Simulation summary

With DFT-r2SCAN, we obtain for intermetallic Hf3RhCu2 [P4/mmm] a formation energy of -0.4 eV per atom.
With DFT-PBEsol, we obtain for scandium aluminum gallium nitride (ScAl3Ga2N6) [P3m1] a mean electron effective mass of 1.01 electron masses.
Calculations on CSiVZr [P-3m1] with DFT-PBEsol yield a lowest optical phonon at the zone centre (negative if imaginary) of 107.2 cm⁻¹, a resistivity from phonons at 300 K (in the basal plane) of 20.60 μΩ cm, a resistivity from phonons at 300 K (along c) of 43.18 μΩ cm, an electron-phonon coupling constant λ of 0.329 and an electrons' mean free path at 300 K of 7.188 nm.
With rev-vdW-DF2, we obtain for sodium lutetium sulfide (NaLuS2) [R-3m] a volume of 21 Å³ per atom. Measurements on it find a volume of 21.49 Å³/atom (293 K, diffraction).
With PET-OMat-S (machine-learned potential), we obtain for titanium aluminum nitride (Ti6Al2N) [P-3m1] a shear modulus (Hill average) of 70.21 GPa, a Young's modulus (Hill average) of 177.7 GPa, an elastic constant C11 of 218.6 GPa, an elastic constant C12 of 86.10 GPa, an elastic constant C13 of 71.32 GPa and an elastic constant C33 of 241.5 GPa.
With r2SCAN+D3(BJ), we obtain for GeInSbSe [P3m1] (remark: doubtful) a mean electron effective mass of 0.12 electron masses.
Calculations on intermetallic V5Ni [Cmmm] with DFT-r2SCAN yield a density of 6.836 g/cm³, a mean distance to the nearest neighbour of 2.495 Å, a lattice constant a of 4.232 Å, a lattice constant b of 12.07 Å, a lattice constant c of 2.980 Å and a mean distance from the Ni site to its 14 nearest neighbours of 2.712 Å.
Calculations on Mg3SeTe2 [I-4m2] with PET-MAD-S 1.6+D3(BJ) (machine-learned potential) (remark: without LO-TO splitting) yield a highest zone-center phonon frequency of 312 cm⁻¹.
With rMS-RPBEl, we obtain for Sc2InAlN4 [Cmmm] a mean electron effective mass of 0.26 electron masses.
Calculations on TaNbCo3Cu [R3m] (+3% biaxial strain in the (0001) plane) with DFT-PBEsol yield a lowest optical phonon at the zone centre (negative if imaginary) of -82.00 cm⁻¹.
With DFT-HSE06, we obtain for Mg4ZnO5 [R-3m] (at 12 GPa) a theoretical band gap of 5.8 eV.
Calculations on cadmium mercury zinc sulfide (CdHgZn2S4) [Cm] (at 4 gigapascals) with DFT-r2SCAN yield a lowest optical phonon at the zone centre (negative if imaginary) of 17.18 cm⁻¹.
Calculations on Al3As2BN2 [P3m1] with DFT-PBEsol yield an elastic constant C33 of 257.0 GPa, an elastic constant C44 of 44.09 GPa, a Poisson's ratio (Hill average) of 0.287, a longitudinal speed of sound in a polycrystal of 7.092 km/s, a transverse speed of sound in a polycrystal of 3.877 km/s and an elastic Debye temperature of 534.6 K.
With rSCAN, we obtain for MnRhPtZn [F-43m] a net magnetic moment of 1.1 μB per atom.
With SevenNet-l3i5+D3(BJ) (machine-learned potential), we obtain for CsLi2O4RbZn2 [C222] an elastic Debye temperature of 317.5 K.
Calculations on BiMnO6Sb [P312] with DFT-r2SCAN (remark: doubtful: the cell and its end members may not have kept one structure) yield an energy of mixing from MnSb2O6 and MnBi2O6 in the P-31m structure of 18.05 meV/atom.
With HSEsol, we obtain for intermetallic Y2RuFeZn [Imm2] a net magnetic moment of 0.5 μB per atom.
With r2SCAN+rVV10, we obtain for Ge2Se3Sn2Te [Pm] (ε_[010] = +1.5%, uniaxial) a lattice constant a of 4.655 Å, a lattice constant b of 4.086 Å, a lattice constant c of 11.37 Å, a density of 5.739 g/cm³, a mean distance to the nearest neighbour of 2.654 Å and a shortest distance from Ge to its first shell of neighbours of 2.552 Å.
Calculations on hcp Al [P63/mmc] (-0.8% uniaxial strain along [0001]) with vdW-DF2 yield a lowest optical phonon at the zone centre (negative if imaginary) of 122.0 cm⁻¹.
With MACE-MPA-0 (machine-learned potential), we obtain for Mg2PdAg [P4/mmm] (remark: without LO-TO splitting) a highest zone-center phonon frequency of 248 cm⁻¹.
Calculations on RhAg2 [I4/mmm] with r2SCAN+rVV10 yield a volume of 16 Å³ per atom.
With PET-OMat-S (machine-learned potential), we obtain for WHfMoO6 [P312] a volume of 12 Å³ per atom.
With PET-OMat-S (machine-learned potential), we obtain for Cu2CdSnTe3S [Cm] a shear modulus (Hill average) of 19.00 GPa, a Young's modulus (Hill average) of 50.25 GPa, a highest zone-centre vibration of the computed cell of 273.1 cm⁻¹, an energy of mixing from Cu2CdSnTe4 and Cu2CdSnS4 in the I-42m structure of 14.85 meV/atom, a Poisson's ratio (Hill average) of 0.322 and a longitudinal speed of sound in a polycrystal of 3.584 km/s.
With DFT-r2SCAN, we obtain for Sr2Au3Si [R-3m] (remark: without LO-TO splitting) a highest zone-center phonon frequency of 197 cm⁻¹.
Calculations on BeSTe3Zn3 [R3m] with PET-MAD-S 1.6 (machine-learned potential) (remark: without LO-TO splitting) yield a highest zone-center phonon frequency of 434 cm⁻¹.
Calculations on K2O6TeTi [Fm-3m] with DD-r2SCANH yield a theoretical smallest direct gap of 3.531 eV and a median energy of the optical transitions of 9.397 eV.
Calculations on copper gallium telluride (CuGaTe2) [R-3m] with PET-MAD-S 1.6 (machine-learned potential) yield a volume of 23 Å³ per atom.
With DFT-r2SCAN, we obtain for SSeSn3Te [C2] a mean distance from Te to its 6 nearest neighbours of 3.144 Å and a mean distance from S to its 6 nearest neighbours of 2.995 Å.
Calculations on cesium rubidium potassium iodide (Cs2RbKI4) [Cmmm] with DFT-r2SCAN yield a theoretical band gap of 4.4 eV.
With rVV10, we obtain for AgGaSSe [C2/m] a density of states within about 0.2 eV of the Fermi level of 0.656 states/eV per atom, a shear modulus (Hill average) of 6.62 GPa, a Young's modulus (Hill average) of 18.31 GPa and a Poisson's ratio (Hill average) of 0.383.
Calculations on lithium barium indium antimonide (LiBaInSb2) [I-4m2] with SOGGA11 (remark: doubtful: the gap is so narrow that the bands may be crossed or inverted) yield a theoretical smallest direct gap of 0.189 eV.
Calculations on tin chloride (SnCl3) [C2/m] with r2SCAN+D3(BJ) yield a theoretical band gap of 3.1 eV.